First-principles data

Compound & Space group & Case & Theory & Remark & Result & measured \\
\hline
Ag$_2$PtGa intermetallic & F$\bar{4}$3m & - & SevenNet-0 (machine-learned potential) & - & formation energy per atom -0.18 eV atom⁻¹ & - \\
lanthanum bismuth titanium oxide LaBiTi$_2$O$_6$ & P4/mmm & in the unit cell of LaBiAl$_2$O$_6$ & DFT (PBE) & - & calculated VBM–CBM gap 0.00 eV & - \\
sodium cadmium bromide Na$_6$CdBr$_8$ & Fm$\bar{3}$m & - & DFT (LDA) & doubtful: it includes the strain energy of another functional's geometry & formation energy per atom -1.67 eV atom⁻¹ & - \\
AlTaO$_4$ (aluminum tantalate) & C2/m & [010] axis strained uniaxially by -1% & DFT (PBE) & - & length of lattice vector a 12.31 angstrom; b 3.774 angstrom; lattice parameter c 6.528 angstrom; crystal density 6.254 g/cm^3; average nearest-neighbor distance 1.875 angstrom; minimum first-shell distance around Ta 1.822 angstrom & AlTaO4 (C2/m): a = 12.135, b = 3.776, c = 6.449 Å (database entry for the structure in Z. Anorg. Allg. Chem. 596, on the paper's own axes); unstrained AlTaO4 (alumotantite, Pbcn): density = 7.47 g/cm³ \\